Calculated properties

CrVF5 in C2/c | r2SCAN | net magnetization: 0.0 μB/atom; vs measured: saturation moment per atom = 0.123 μB
Ta2NbS2 in Aem2 | r2SCAN+rVV10 | density ρ: 9.43 g/cc | E_hull (compound itself excluded from the hull): 7 meV per atom | cohesive energy Ec: 6.83 eV atom⁻¹ | DOS at the Fermi level: 0.08 per eV per atom
CuReN2 in P63/mmc | r2SCAN | calculated bandgap: 0.6 eV
γ-Mg2SiO4 | r2SCAN | E_f: -3.0 eV atom⁻¹; vs measured: formation enthalpy = -2133.2 kJ/mol (γ (spinel), 298 K, assessed from calorimetry and phase equilibria)
Ca3HgN in Cmcm | r2SCAN | V/N: 24 Å^3/atom
TeClF5 in P-1 | r2SCAN+rVV10 | net magnetization: 0.0 μB/atom
W3MoC4 in P-6m2 | r2SCAN | net magnetization: 0.0 μB/atom
Tl3(CO3)F in P63/m | r2SCAN | V/N: 18 Å^3/atom; vs measured: Tl3(CO3)F (P21/m): volume = 18.27 Å³/atom (diffraction)